triclinic C28H26N4NiS4 (#2) was studied in HSE06, where its theoretical minimum direct band gap equals 3.47 eV and its theoretical E_g^SOC equals 3.46 eV.

Within HSE06, tetragonal Cs2SnIBrCl2 (#107) is found to have a theoretical minimum direct band gap of 2.03 eV, a theoretical E_g^SOC of 1.85 eV and a theoretical lowest direct energy gap with spin–orbit effects of 1.85 eV.

Experiment gives C16H22Cl6F2N2Sn (P-1) an optical gap of 4.24 eV. triclinic C16H22Cl6F2N2Sn (#2) was studied in HSE06, where its theoretical minimum direct band gap equals 3.81 eV, its theoretical E_g^SOC equals 3.80 eV and its theoretical lowest direct energy gap with spin–orbit effects equals 3.82 eV.

In the lab, NbO2 (I41/a) shows a band gap of 0.88 eV. Within GW (G₀W₀@r2SCAN), alpha-NbO2 (#88) is found to have a theoretical minimum direct band gap of 1.39 eV, a renormalisation factor Z at the valence-band maximum of 0.69, a quasiparticle residue at the bottom of the conduction band of 0.72, a theoretical E_g^SOC of 1.26 eV and a theoretical lowest direct energy gap with spin–orbit effects of 1.39 eV.

Tl3NpCl6 (P21/c) was studied in r2SCAN+U, where its theoretical minimum direct band gap equals 2.66 eV and its theoretical E_g^SOC equals 2.09 eV.

Measurements on Al2O3 (sapphire, R-3c) find a band gap of 9.0 eV (300 K). Measurements on Al2O3 (α (sapphire), R-3c) find a band gap of 8.8 eV. Within HSE06, orthorhombic Al2O3 (#61) is found to have a theoretical minimum direct band gap of 7.67 eV and a theoretical E_g^SOC of 7.66 eV.

Cu2MgMn4(PO4)6 (P1) was studied in r2SCAN+U, where its theoretical minimum direct band gap equals 1.34 eV.

Within HSE06, orthorhombic Cs2RbMnO4 (#44) is found to have a theoretical minimum direct band gap of 3.75 eV.